{"formula": "CdHg", "sg": "P-6m2", "xc": "LDA", "volume [Å^3/atom]": 20}
{"formula": "rhombohedral barium titanate", "xc": "PET-MAD-S 1.6 (machine-learned potential)", "volume [Å^3/atom]": 13, "measured": "volume 12.83 Å³/atom (diffraction)"}
{"formula": "ordered PbMo0.5W0.5O4", "sg": "I-4, no. 82", "xc": "PET-OMat-S (machine-learned potential)", "volume [Å^3/atom]": 16}
{"formula": "Sr2HfSnO6", "sg": "P4/m, no. 83", "xc": "PBEsol", "volume [Å^3/atom]": 13}
{"formula": "Cd3SSe2", "sg": "P-3m1, no. 164", "xc": "CHGNet 0.3.0 (machine-learned potential)", "volume [Å^3/atom]": 23}
{"formula": "CoPtAl2", "sg": "Imm2, no. 44", "xc": "MACE-MPA-0 (machine-learned potential)", "volume [Å^3/atom]": 13}
{"formula": "GdRu3", "sg": "Pm-3m, no. 221", "xc": "PBEsol+U", "volume [Å^3/atom]": 16}
{"formula": "LiHS", "sg": "Pmc21", "xc": "SevenNet-0 (machine-learned potential)", "volume [Å^3/atom]": 16, "measured": "volume 15.81 Å³/atom (diffraction)"}
{"formula": "cubic CuTi2S4", "case": "under biaxial strain of +1% in the (001) plane", "xc": "MACE-MPA-0 (machine-learned potential)", "volume [Å^3/atom]": 18, "measured": "unstrained CuTi2S4 (Fd-3m): volume 17.89 Å³/atom (293 K, diffraction)"}
{"formula": "ScNbNi2", "sg": "Pm, no. 6", "case": "+3% [001] uniaxial strain", "xc": "PBE", "volume [Å^3/atom]": 15}
{"formula": "MgGeSb2", "sg": "Pna21, no. 33", "case": "under biaxial strain of -0.5% in the (001) plane", "xc": "PBEsol", "volume [Å^3/atom]": 31}
{"formula": "ordered HgS0.5Se0.25Te0.25", "sg": "P3m1, no. 156", "case": "P3m1 site ordering, fraction of unlike pairs = 40%", "xc": "Stillinger-Weber (force field)", "volume [Å^3/atom]": 28}
{"formula": "SnCd4S4Se", "sg": "I-4m2, no. 119", "xc": "PET-OMAD-S (machine-learned potential)", "volume [Å^3/atom]": 27}
{"formula": "ordered ZnS0.5Se0.5", "sg": "P3m1, no. 156", "xc": "PET-MAD-S 1.6 (machine-learned potential)", "volume [Å^3/atom]": 21}
{"formula": "CuAl2-type Zr2Rh", "xc": "revTPSS", "volume [Å^3/atom]": 19}
{"formula": "ReNbTe4", "sg": "P3m1, no. 156", "xc": "rev-vdW-DF2", "volume [Å^3/atom]": 26}
{"formula": "ordered ZnSe0.875Te0.125", "sg": "R3m, no. 160", "case": "-0.75% [0001] uniaxial strain", "xc": "Stillinger-Weber (force field)", "volume [Å^3/atom]": 23}
{"formula": "ordered BiTa0.5Nb1.5Ge2Sb", "sg": "I4mm, no. 107", "xc": "SevenNet-l3i5 (machine-learned potential)", "volume [Å^3/atom]": 20}
{"formula": "lead titanate (PbTiO3)", "sg": "Amm2, no. 38", "xc": "SevenNet-0 (machine-learned potential)", "volume [Å^3/atom]": 13, "measured": "PbTiO3 (P4mm): volume 12.67 Å³/atom (158 K, diffraction)"}
{"formula": "rock-salt calcium oxide", "sg": "Fm-3m, no. 225", "xc": "MACE-MPA-0 (machine-learned potential)", "volume [Å^3/atom]": 14, "measured": "volume 13.91 Å³/atom (diffraction)"}
{"formula": "In5AlP2As4", "sg": "Cm, no. 8", "xc": "TPSS", "volume [Å^3/atom]": 27}
{"formula": "Ta2NbCN2", "sg": "Pm", "xc": "MACE-MPA-0 (machine-learned potential)", "volume [Å^3/atom]": 12}
{"formula": "PbSrRu2O6", "sg": "Imm2, no. 44", "xc": "PBEsol", "volume [Å^3/atom]": 12}
{"formula": "Sc3Zn", "sg": "Pm-3m, no. 221", "xc": "PBEsol", "volume [Å^3/atom]": 20}
{"formula": "ordered PbSn2S1.5Se1.5", "sg": "Pm, no. 6", "case": "-1% [001] uniaxial strain", "xc": "PET-OMat-S (machine-learned potential)", "volume [Å^3/atom]": 27}
{"formula": "Ni2TaSi", "sg": "P4mm, no. 99", "xc": "PBE", "volume [Å^3/atom]": 13}
{"formula": "VSnSe4", "sg": "P3m1, no. 156", "xc": "PBE+D3(BJ)", "volume [Å^3/atom]": 23}
{"formula": "silver indium tungstate (AgInW2O8)", "sg": "P2, no. 3", "xc": "PET-OMAD-S+D3(BJ) (machine-learned potential)", "volume [Å^3/atom]": 12, "measured": "AgInW2O8 (P2/c): volume 12.95 Å³/atom (diffraction)"}
{"formula": "alpha-silicon nitride", "case": "under biaxial strain of +1.6% in the (0001) plane", "xc": "LDA", "volume [Å^3/atom]": 11, "measured": "unstrained Si3N4 (P31c): volume 10.49 Å³/atom (diffraction)"}
{"formula": "ordered W0.25Mo0.75S2", "sg": "Imm2, no. 44", "case": "under biaxial strain of +1.6% in the (010) plane", "xc": "GFN1-xTB (tight binding)", "remark": "doubtful: it relaxed to a cell whose proportions differ from the given one's by over 8%", "volume [Å^3/atom]": 18}
{"formula": "palladium thiophosphate (Pd3P2S8)", "sg": "P-3m1, no. 164", "xc": "PET-OMat-S+D3(BJ) (machine-learned potential)", "volume [Å^3/atom]": 22, "measured": "volume 22.54 Å³/atom (diffraction)"}
{"formula": "palladium diantimonide (PdSb2)", "sg": "Pa-3, no. 205", "xc": "PBE", "volume [Å^3/atom]": 24, "measured": "volume 22.45 Å³/atom (diffraction)"}